- B3 AlAs, +0.75% [111] uniaxial strain: DFT-PBEsol volume 23 Å³/atom; vs measured: unstrained AlAs (F-43m): volume 22.67 Å³/atom (diffraction)